When Ba2CuO2Cl2 (space group #139) is calculated with rev-vdW-DF2, the volume is 19.7 Å³/atom.
When C4H10S (space group #1) is calculated with rVV10, the volume is 9.0 Å³/atom.
When Mn2B (space group I4/mcm) is calculated with PET-OMAD-S (machine-learned potential), the volume is 8.5 Å³/atom. Measurements on it find a volume of 9.29 Å³/atom (diffraction).
We ran hybrid DFT (HSE06) on Sc2Te3 (scandium sesquitelluride) (space group #70) (at 1 GPa) and found that its volume is 29.4 Å³/atom. As measured, Sc2Te3 (Fddd) at ambient pressure has a volume of 29.41 Å³/atom (298 K, diffraction).
When Zr2Co3NiSi4 (space group #21) is calculated with DFT (PBEsol), the volume is 13.2 Å³/atom.
We ran hybrid DFT (HSE06) on W8Re (space group #139) and found that its volume is 15.7 Å³/atom.
When MgAg2SnTe4 (space group #5) is calculated with hybrid DFT (HSE06), the volume is 33.7 Å³/atom.
We ran DFT (r2SCAN) on Al2Te5 (space group #12) and found that its volume is 31.6 Å³/atom.